Q: What does r²SCAN give for the magnesium zirconium nitride MgZr₃N₄ (Pm3̄m, no. 221)?
A: The volume is 11.7 Å³ per atom.

Task: estimate the r2SCAN+U result for the barium nickel oxide BaNiO₂ (P6/mmm, no. 191).
Answer: volume 15.5 Å³ per atom
Measurements on BaNiO2 (Cmcm) find a volume of 15.66 Å³/atom (diffraction).

Task: estimate the DFT-LDA result for the strontium lanthanum bismuth bromide Sr₁₅LaBi₁₂Br₄ (Im3̄m, no. 229).
Answer: volume 35.2 Å³ per atom

Q: What does r²SCAN give for the strontium chromium rhodium oxide SrCrRhO₄ (Pnma, no. 62)?
A: The volume is 11.2 Å³ per atom.

Task: estimate the GGA-PBEsol result for Sc2Nb2InC3 (P63/mmc).
Answer: volume 14.1 Å³ per atom

Q: What does r²SCAN give for the gallium vanadium oxide Ga₄V₂O₁₁ (P2₁3, no. 198)?
A: The volume is 14.3 Å³ per atom.

Q: What does r²SCAN give for Sr₂EuMgSi₂O₈ (P3̄, no. 147)?
A: The volume is 12.7 Å³ per atom.

Q: What does r²SCAN give for intermetallic Fe₃Ni₂Cu₃ (P4/mmm, no. 123)?
A: The volume is 11.4 Å³ per atom.

Task: estimate the GGA-PBEsol result for Zr3C2Cl2 (P-3m1).
Answer: volume 17.1 Å³ per atom

Task: estimate the r2SCAN+rVV10 result for the calcium magnesium telluride CaMgTe₂ (P3̄m1, no. 164).
Answer: volume 28.9 Å³ per atom

Q: What does HSE give for Be₂GeSiAs₄ (I4̄, no. 82)?
A: The volume is 19.3 Å³ per atom.

Q: What does GGA-PBEsol give for Ti₄MoCN₄ (I4/mmm, no. 139)?
A: The volume is 9.5 Å³ per atom.

Q: What does HSE give for the zinc vanadium oxide Zn₃V₂O₈ (R3̄m, no. 166)?
A: The volume is 11.1 Å³ per atom.

Q: What does r²SCAN give for Pa2CBi (R-3m)?
A: The volume is 21.7 Å³ per atom.

Q: What does r²SCAN give for CsMgH3 (P63/mmc)?
A: The volume is 18.4 Å³ per atom.

Q: What does r²SCAN give for the hafnium vanadium nitride Hf₆VN₇ (R3̄, no. 148)?
A: The volume is 11.4 Å³ per atom.

Q: What does r²SCAN give for the copper cadmium gallium selenide CuCd₂GaSe₄ (I4̄2m, no. 121)?
A: The volume is 25.2 Å³ per atom.

Task: estimate the r²SCAN result for the samarium beryllium iodide Sm₆BeI₁₂ (R3̄, no. 148).
Answer: volume 41.1 Å³ per atom

Q: What does HSE give for the lead zirconium titanium oxide Pb₄Zr₃TiO₁₂ (P2₁, no. 4)?
A: The volume is 14.2 Å³ per atom.

Q: What does r²SCAN give for CuGeSiBAs₄ (I4̄, no. 82)?
A: The volume is 19.1 Å³ per atom.

Task: estimate the r²SCAN result for the manganese nickel arsenide MnNiAs (Pnma, no. 62).
Answer: volume 13.9 Å³ per atom

Task: estimate the r²SCAN result for the nickel vanadium selenide NiV₂Se₆ (C2/m, no. 12).
Answer: volume 20.8 Å³ per atom

Task: estimate the r²SCAN result for NaBa₂CaHf₃TaO₁₂ (P1, no. 1).
Answer: volume 13.6 Å³ per atom

Q: What does r²SCAN give for Ga3Al7Se15 (Cm)?
A: The volume is 43.5 Å³ per atom.